Calculated properties

With PBEsol, we obtain for galena (PbS) (Fm-3m) (at 4 GPa) (remark: without LO-TO splitting) an ω_max(Γ) of 110 1/cm. As measured, PbS (Fm-3m) at ambient pressure has a highest zone-centre phonon of 65.04 cm⁻¹ (300 K, zone-centre TO phonon). With PBEsol, we obtain for SiTiN2 (R-3m) a bulk modulus K of 288 GPa. With MACE-MPA-0+D3(BJ) (machine-learned potential), we obtain for anatase TiO2 a volume per atom of 11.6 Å³ per atom. Experimentally, it has a volume of 11.36 Å³/atom (diffraction). Calculations on hcp Cd (#194) with r²SCAN+D3(BJ) (remark: doubtful) yield a DOS near EF (about ±0.2 eV) of 0.197 states/eV per atom. Calculations on V2AlC (P63/mmc) (on the lattice of Ti2AlC) with PBEsol yield an electron-phonon resistivity at 300 K of 29.1 μΩ-cm. Experiment gives unstrained V2AlC (P63/mmc) a resistivity of 80 μΩ cm (polycrystal, 295 K, four-probe). With MACE-MPA-0 (machine-learned potential), we obtain for Cu1 Ni1 Ru2 (#156) a heat of formation of 0.14 eV/atom. Calculations on face-centered cubic Ir (+1.5% biaxial strain in the (001) plane) with r2SCAN yield an electron-phonon resistivity at 300 K of 5.3 μΩ-cm. When unstrained Ir (Fm-3m) is measured, the resistivity is 5.3 μΩ cm (298 K, near room temperature). Calculations on Be5 Pt1 (#216) with LDA (remark: without LO-TO splitting) yield an ω_max(Γ) of 892 1/cm. Calculations on antifluorite Li2S (Fm-3m) (+1.5% shear strain between [110] and [001]) with PET-OMAD-S (machine-learned potential) yield a ΔE vs. the undeformed cell of 0.318 meV per atom and a shear stress τ of 0.463 GPa. Calculations on zinc-blende ZnS (at 1.5 GPa) with Stillinger-Weber (force field) yield a volume per atom of 19.4 Å³ per atom. Measurements on ZnS (F-43m) at ambient pressure find a volume of 19.78 Å³/atom (diffraction). With LDA, we obtain for Be1 Hg1 S2 (#115) a c13 of 70.41 GPa, a c33 of 127.1 GPa, a c44 of 42.06 GPa, a Hill-averaged Poisson ratio of 0.327, a longitudinal sound speed in the polycrystalline material of 4.522 km/s and a vt (polycrystal) of 2.295 km/s. Calculations on wurtzite InN (P63mc) with PBEsol yield a bulk modulus K of 135 GPa. When it is measured, the bulk modulus is 125.5 GPa (wurtzite, fitted with unusually high pressure derivative 12.7, angle-dispersive X-ray diffraction). With PBEsol, we obtain for wurtzite SiC (+1.6% biaxial strain in the (11-20) plane, other dimensions held) a calculated direct band gap of 3.825 eV. When unstrained SiC (3C, F-43m) is measured, the smallest direct gap is 5.8 eV (X5v-X1c critical point transition, assigned with band calculation, reflectivity). With revPBE+D3(BJ), we obtain for Ca3NSb (Pm-3m) (-3% biaxial strain in the (111) plane) (remark: doubtful: the gap is so narrow that the bands may be inverted) a hole effective mass mh* harmonically averaged over directions of 0.129 m0. With PBEsol, we obtain for B3 BeTe (at 4 GPa) a cell length a of 5.500 angstrom, a density of 5.455 g/cm^3, an average nearest-neighbor distance of 2.381 angstrom, a smallest first-neighbour distance of tellurium of 2.381 angstrom, a d_max from Te to its first coordination shell of 2.381 angstrom and a relative volume change of -5.655 %. Experimentally, BeTe (sphalerite, F-43m) at ambient pressure has a = 5.61 Å. Experimentally, BeTe (zincblende, F-43m) at ambient pressure has a density of 5.09 g/cm³ (calculated density). Calculations on Cs1 Te2 Y1 (#166) with PBEsol yield a calculated energy gap of 1.08 eV.